At the r2SCAN+rVV10 level, S_N (site 1 of 2) in orthorhombic CoN₂O₂I in #62 (1 out of 16) shows a net spin moment of the cell of 1 μB and a largest spin moment on one atom of 0.163 μB.
At the mBEEF level, Cu substituting for Pd in YPt5Pd2 in Pbam (1 in 8) shows a density of states within about 0.4 eV of the Fermi level of 0.941 states/eV per atom.
According to LAK, N_O (2-fold site) in orthorhombic SbTaO₄ in #52 (N doping level: 6.25%) has a net spin moment of the cell of 1 μB and a largest spin moment on one atom of 0.577 μB.
At the r2SCAN level, tetragonal AlTi₈ in #139 shows a volume of 17.0 Å³/atom.
At the SCAN0 level, Cd_Hg⁰ (site 2 of 2) in rhombohedral HgCd₂Se₃ in #146 (calculated in a cell of 24 atoms) shows a computed widest gap near the Fermi level of 1.819 eV and a computed gap between filled and empty levels of 1.819 eV.
At the HSE12 level, Mo2S3Te in P-3m1 shows a computed widest gap near the Fermi level of 0.824 eV and a computed gap between filled and empty levels of 0.824 eV.
According to PBEsol, the (001) face of rock-salt ScAs in #225 (d_slab = 10.8 Å) has a computed band gap of 0.00 eV. Experiment gives bulk ScAs (Fm-3m) a band gap of 0 eV (metallic, no gap).
According to EV93, tetragonal Nb₅Te₄ in #87 has a density of states within about 0.4 eV of the Fermi level of 0.633 states/eV per atom.
At the r2SCAN level, v_Au⁰ in cubic AuMg₃N in #221 (calculated in a cell of 40 atoms) shows a density of states within about 0.4 eV of the Fermi level of 0.299 states/eV per atom.
At the PET-OMAD-S (machine-learned potential) level, hexagonal TiCuGe in #186 shows a bulk modulus of 135 GPa.
At the PBEsol level, a sheet of InTaOBr4 in C2 (2 layers) shows a computed smallest direct gap of 1.379 eV.
At the r2SCAN level, rhombohedral Al₄AgCo₂ in #160 shows a magnetic moment of 0.33 μB/atom.
According to r2SCAN, orthorhombic HgCdSTe in #24 has a lattice constant a of 6.244 Å, a lattice constant b of 6.254 Å and a lattice constant c of 12.41 Å.
According to HSE06, Al3PAsSb in C2221 has a computed widest gap near the Fermi level of 1.839 eV and a computed gap between filled and empty levels of 1.839 eV.
According to r2SCAN, B19 IrW has a formation energy of -0.30 eV/atom.
According to PET-MAD-S 1.6 (machine-learned potential), the (10-10) surface of ZrIrP in P-62m (16.6 Å film) has a surface energy of 2.30 J/m2.